| Crystal | Symmetry | System | Theory | Remark | Result | measured |
|---|---|---|---|---|---|---|
| Ni₂PtPdHf₄Si₄ | Pm | - | hybrid DFT (HSE06) | - | lattice constant a 7.237 Å; lattice constant b 4.179 Å; lattice constant c 7.240 Å; density 10.02 g/cm³; mean distance to the nearest neighbour 2.514 Å; β of the conventional cell 109.5 ° | - |
| Cd₅TiSc₄ | P4/mmm | (110) plane strained biaxially by -0.5% | DFT (PBEsol) | - | lattice constant a 3.448 Å; lattice constant c 17.14 Å; density 6.437 g/cm³; mean distance to the nearest neighbour 2.961 Å; shortest distance from Cd to its first shell of neighbours 2.883 Å; longest distance from Cd to its first shell of neighbours 3.496 Å | - |
| dibismuth tritelluride | R-3m | under 1 GPa pressure | DFT (r2SCAN) | - | lattice constant a 4.408 Å; lattice constant c 29.33 Å; density 8.081 g/cm³; mean distance to the nearest neighbour 3.134 Å; shortest distance from Bi to its first shell of neighbours 3.107 Å; longest distance from Bi to its first shell of neighbours 3.360 Å | Bi2Te3 (hexagonal, R-3m) at ambient pressure: a = 4.383, c = 30.487 Å; Bi2Te3 (tellurobismuthite, R-3m) at ambient pressure: density 7.815 g/cm³ |
| Ba4Sn3Ge9 | Cm | -0.8% uniaxial strain along [001] | DFT (r2SCAN) | - | lattice constant a 11.52 Å; lattice constant b 11.38 Å; lattice constant c 8.535 Å; density 6.092 g/cm³; mean distance to the nearest neighbour 2.824 Å; shortest distance from Ba to its first shell of neighbours 3.396 Å | - |
| BaCr2GaO8 | P-3 | no spin | DFT (r2SCAN) | - | lattice constant a 5.142 Å; lattice constant c 7.361 Å; density 4.325 g/cm³; mean distance to the nearest neighbour 1.802 Å | - |
| Ag₂CuAu₉ | Cmmm | under 4 GPa pressure | DFT (r2SCAN) | - | lattice constant a 3.988 Å; lattice constant b 12.21 Å; lattice constant c 8.173 Å; density 17.12 g/cm³; mean distance to the nearest neighbour 2.812 Å; shortest distance from Cu to its first shell of neighbours 2.782 Å | - |
| CH₃F₂NOS | P-1 | (100) plane strained biaxially by +1% | HSE06+D3 | - | lattice constant a 5.103 Å; lattice constant b 6.303 Å; lattice constant c 7.080 Å; density 1.828 g/cm³; mean distance to the nearest neighbour 1.302 Å; shortest distance from N to its first shell of neighbours 1.447 Å | CH3F2NOS (P-1): a = 5.22, b = 6.383, c = 7.041 Å (single crystal, 140 K, single-crystal X-ray diffraction, on the paper's own axes) |
| Pb₈SiC₇ | P3m1 | under 2 GPa pressure | r²SCAN+rVV10 | - | lattice constant a 3.253 Å; lattice constant c 32.84 Å; density 9.768 g/cm³; mean distance to the nearest neighbour 2.116 Å; mean distance from the Pb site to its first shell of neighbours 2.297 Å | - |
| SnZnSe2 | P3m1 | - | r²SCAN+rVV10 | - | lattice constant a 3.993 Å; lattice constant c 15.94 Å; density 5.161 g/cm³; mean distance to the nearest neighbour 2.551 Å | - |
| HgMgTe₂ | C2/c | - | DFT (PBEsol) | - | lattice constant a 7.537 Å; lattice constant b 4.636 Å; lattice constant c 13.99 Å; density 6.609 g/cm³; mean distance to the nearest neighbour 2.718 Å; β of the conventional cell 99.36 ° | - |
| Al₅NiIrRu₃ | P4mm | - | DFT (r2SCAN) | - | lattice constant a 2.979 Å; lattice constant c 14.65 Å; density 8.797 g/cm³; mean distance to the nearest neighbour 2.554 Å | - |
| Ag₂Au₆CaSr₃ | F222 | under 2 GPa pressure | DFT (r2SCAN) | - | lattice constant a 7.471 Å; lattice constant b 9.468 Å; lattice constant c 16.30 Å; density 9.796 g/cm³; mean distance to the nearest neighbour 2.882 Å; shortest distance from Ca to its first shell of neighbours 3.224 Å | - |
| Nb3W2Mo3 | Immm | +1% biaxial strain in the (001) plane | DFT (r2SCAN) | - | lattice constant a 3.234 Å; lattice constant b 4.561 Å; lattice constant c 18.07 Å; density 11.64 g/cm³; mean distance to the nearest neighbour 2.738 Å; shortest distance from Nb to its first shell of neighbours 2.774 Å | - |
| NiCoCaGe₂ | I-4m2 | (001) plane strained biaxially by -2% | DFT (PBEsol) | - | lattice constant a 3.884 Å; lattice constant c 10.34 Å; density 6.452 g/cm³; mean distance to the nearest neighbour 2.464 Å; shortest distance from Ca to its first shell of neighbours 3.047 Å; longest distance from Ca to its first shell of neighbours 3.232 Å | - |
| Fe₃Mn₁₃ | Amm2 | (100) plane strained biaxially by +1.2% | DFT (PBEsol) | doubtful | lattice constant a 6.918 Å; lattice constant b 6.953 Å; lattice constant c 7.091 Å; density 8.585 g/cm³; mean distance to the nearest neighbour 2.440 Å; shortest distance from Mn to its first shell of neighbours 2.432 Å | - |
| Sn₂SrBaSe₄ | P2/m | - | DFT (r2SCAN) | - | lattice constant a 7.687 Å; lattice constant b 4.434 Å; lattice constant c 7.688 Å; density 5.229 g/cm³; mean distance to the nearest neighbour 3.096 Å; β of the conventional cell 109.4 ° | - |
| VNb₈ | I4/mmm | - | DFT (r2SCAN) | - | lattice constant a 9.813 Å; lattice constant c 3.270 Å; density 8.375 g/cm³; mean distance to the nearest neighbour 2.794 Å; shortest distance from Nb to its first shell of neighbours 2.775 Å; longest distance from Nb to its first shell of neighbours 3.322 Å | - |
| Mo₅Ta₂Ti | I4/mmm | [110] axis strained uniaxially by +1.6% | DFT (r2SCAN) | - | lattice constant a 6.395 Å; lattice constant c 6.363 Å; density 11.36 g/cm³; mean distance to the nearest neighbour 2.741 Å; shortest distance from Mo to its first shell of neighbours 2.741 Å; longest distance from Mo to its first shell of neighbours 2.788 Å | - |
| ZrAg₃Se₄ | Fmm2 | - | DFT (PBEsol) | - | lattice constant a 8.340 Å; lattice constant b 8.376 Å; lattice constant c 12.05 Å; density 5.766 g/cm³; mean distance to the nearest neighbour 2.555 Å | - |
| SnGe3Pb6 | I-4m2 | +3% biaxial strain in the (001) plane | DFT (r2SCAN) | - | lattice constant a 4.734 Å; lattice constant c 32.15 Å; density 7.282 g/cm³; mean distance to the nearest neighbour 2.832 Å; shortest distance from Sn to its first shell of neighbours 2.919 Å; longest distance from Sn to its first shell of neighbours 2.919 Å | - |
| Au₂Nb | P6/mmm | - | DFT (PBEsol) | - | lattice constant a 4.637 Å; lattice constant c 2.738 Å; density 15.85 g/cm³; mean distance to the nearest neighbour 2.698 Å | a = 4.63, c = 2.73 Å (diffraction) |
| AuPtRh₂Mg₄ | R-3m | (0001) plane strained biaxially by -1% | DFT (r2SCAN) | - | lattice constant a 4.377 Å; lattice constant c 21.78 Å; density 9.582 g/cm³; mean distance to the nearest neighbour 2.671 Å; shortest distance from Rh to its first shell of neighbours 2.663 Å; longest distance from Rh to its first shell of neighbours 2.753 Å | - |
| Hf₂ScN₃ | P-3m1 | - | DFT (r2SCAN) | - | lattice constant a 3.192 Å; lattice constant c 7.822 Å; density 10.68 g/cm³; mean distance to the nearest neighbour 2.249 Å | - |
| γ-Ta₂Ba₄O₉ | P6₃/m | [1-100] axis strained uniaxially by +2.4% | DFT (r2SCAN) | - | lattice constant a 6.194 Å; lattice constant c 16.38 Å; density 6.547 g/cm³; mean distance to the nearest neighbour 2.152 Å; shortest distance from Ta to its first shell of neighbours 1.892 Å; longest distance from Ta to its first shell of neighbours 1.898 Å | unstrained Ta2Ba4O9 (P63/m): a = 6.189, c = 16.128 Å (diffraction) |